Computed values

- Li3RuNi3O8 (R-3m): PBE net moment 0.24 μB/atom
- BaTi2V2O9 (Pmmn): r2SCAN net moment 0.14 μB/atom
- Cr2Se3 (R-3): HSE06 net moment 0.00 μB/atom
- Mn3Ni3P2Sb (P-6, No. 174), (0001)-plane biaxial strain: +2.4%: r2SCAN+rVV10 net moment 1.16 μB/atom
- W2Ni3Co3 intermetallic (Amm2, No. 38), keeping the W2Rh3Co3 lattice: PBEsol net moment 0.04 μB/atom
- Mn2AuZn intermetallic (P4/mmm, No. 123), -2.25% uniaxial deformation along [001]: PBE net moment 0.00 μB/atom
- MoMnCdAl9 (P-6m2): PBE net moment 0.09 μB/atom
- CrTaC2 (R-3m): PBE net moment 0.45 μB/atom
- MnFeP2 (Cc): AM05 net moment 0.36 μB/atom
- manganese lead chloride MnPbCl6 (R3, No. 146): LDA net moment 0.38 μB/atom
- GeMnSSe (Pm, No. 6): rev-vdW-DF2 net moment 1.21 μB/atom
- Ti2CoCu intermetallic (P4/mmm, No. 123), (100)-plane biaxial strain: +2%: PBEsol net moment 0.09 μB/atom
- iron nickel germanide FeNiGe2 (Pmc21, No. 26): rSCAN net moment 0.41 μB/atom
- ReS3TeW (P3m1, No. 156): PBE net moment 0.00 μB/atom
- barium strontium nickel oxide Ba2SrNi2O5 (Immm, No. 71): r2SCAN net moment 0.00 μB/atom
- H4FeO2Cl2 (C2/m), +1.5% biaxial strain in the (010) plane: r2SCAN net moment 0.44 μB/atom; vs measured: unstrained H4FeO2Cl2 (C2/m): saturation moment per atom = 0.4722 μB (in a saturating field, 4 K, static-field magnetization)
- S9SeSn4V (P3m1, No. 156), (0001)-plane biaxial strain: +2.4%: PBEsol net moment 0.07 μB/atom
- cadmium nickel oxide CdNi2O4 (Fd-3m, No. 227), ferromagnetic order: PBEsol net moment 0.28 μB/atom
- CN4TiV4 (P3m1, No. 156): PBE net moment 0.08 μB/atom
- Pd7Ni6Hg6Al7 (R-3): PBE net moment 0.00 μB/atom
- rhenium manganese oxide Re2Mn4O9 (P-3c1, No. 165): r2SCAN net moment 0.00 μB/atom
- copper tin fluoride CuSnF6 (R-3, No. 148), +2% axial strain along [0001] at fixed cross-section: PBE net moment 0.12 μB/atom
- TiTaCoAl3 (Amm2): PBE net moment 0.13 μB/atom
- Nb3Fe8Ga intermetallic (P3m1, No. 156): PBE net moment 0.80 μB/atom
- BrClTi (Imma, No. 74): PBE net moment 0.67 μB/atom
- tetragonal rutile vanadium dioxide, ferromagnetic order: PBE net moment 0.33 μB/atom
- chromium iron germanide Cr3Fe3Ge2 (P-6m2, No. 187): r2SCAN net moment 0.86 μB/atom
- scandium ruthenium nickel oxide ScRuNi2O6 (R3, No. 146), keeping the ScRuFe2O6 lattice: PBEsol net moment 0.27 μB/atom
- Sr2RuPbO6 (I4/m), on the lattice of Sr2RuSnO6: PBE net moment 0.21 μB/atom
- niobium chromium selenide NbCrSe2 (P-6m2, No. 187), (10-10)-plane biaxial strain: +1%: PBEsol (remark: not the ground state) net moment 1.06 μB/atom
- MnPtNi2 intermetallic (Cmmm, No. 65): LAK (remark: not the ground state) net moment 1.41 μB/atom
- MnFeCo3Ni3 intermetallic (P-4m2, No. 115), +2% (001) biaxial strain, out-of-plane dimension fixed: PBE net moment 1.55 μB/atom